Simulation summary

Compound  Symmetry  Case  Theory  Remark  V/N [Å3/atom]  experiment
rutile SnO2  P42/mnm  at 10 GPa  PET-OMat-S (machine-learned potential)  -  12.0  SnO2 (P42/mnm) at ambient pressure: volume = 11.92 Å³/atom (diffraction)
Sn3Ge8Pb  P3m1, no. 156  -2.25% equibiaxial strain in (11-20)  r²SCAN  -  26.4  -
CsPbBr3 (cesium lead tribromide)  Cmcm, no. 63  -  r²SCAN  -  38.9  CsPbBr3 (Pnma): volume = 39.83 Å³/atom (diffraction)
Ca4As2HI  R-3m, no. 166  -  r2SCAN+SOC  -  26.7  -
Na2LiTaS4  P-42m  -2% uniaxial strain along [100]  GGA-PBEsol  -  35.0  -
InGa3P4  P3m1  -1.2% biaxial strain in the (10-10) plane  GGA-PBEsol  -  21.0  -
InGa3P2Sb2  Pm, no. 6  [100] axis strained uniaxially by -4.5%  HSEsol  -  24.2  -
Cu3N  Pm-3m  +3% uniaxial strain along [111]  GGA-PBEsol  -  13.6  unstrained Cu3N (Pm-3m): volume = 13.87 Å³/atom (diffraction)
V2Mn  I4/mmm, no. 139  -1% equibiaxial strain in (110)  r²SCAN  -  12.0  -
AgSe  C2/m, no. 12  -  DFT-LDA  doubtful: it relaxed to a cell whose proportions differ from the given one's by over 8%  19.2  -
FrK3Br4  Cmmm, no. 65  -  r2SCAN+D3(BJ)+SOC  -  39.1  -
HfMoC  Fmmm  -  r²SCAN  -  13.0  -
CoBiTe  Pmn21, no. 31  -  PET-OMat-S (machine-learned potential)  -  22.6  -
BaSrPdZn  R3m, no. 160  -  r²SCAN  -  35.7  -
Mg2SnPb3As4  Pm, no. 6  -  HSE  -  26.2  -
Ti3Te  Pm-3n, no. 223  -  GGA-PBEsol  -  16.8  -
Ni3Zn2Al  Cmmm  -  GGA-PBEsol  -  11.6  -
SrGa2O4  Fd-3m  -  GGA-PBEsol  -  12.6  SrGa2O4 (P21/c): volume = 14.42 Å³/atom (diffraction)
YHfP2  R-3m, no. 166  -  PET-MAD-S 1.6 (machine-learned potential)  -  20.1  -
Pb3CdSe4  C2/m  -  GGA-PBEsol  -  26.8  -
Fr2PdH6  Fm-3m, no. 225  at a pressure of 1 GPa  PET-MAD-S 1.6 (machine-learned potential)  -  21.6  -
rock-salt indium(III) arsenide  Fm-3m, no. 225  -  r²SCAN  -  22.9  InAs (F-43m): volume = 27.79 Å³/atom (diffraction)
Y2Ni3P4  P-4m2, no. 115  -  DFT-LDA  -  14.5  -
NiCu2In  P4/mmm  -  r2SCAN+rVV10  -  13.2  -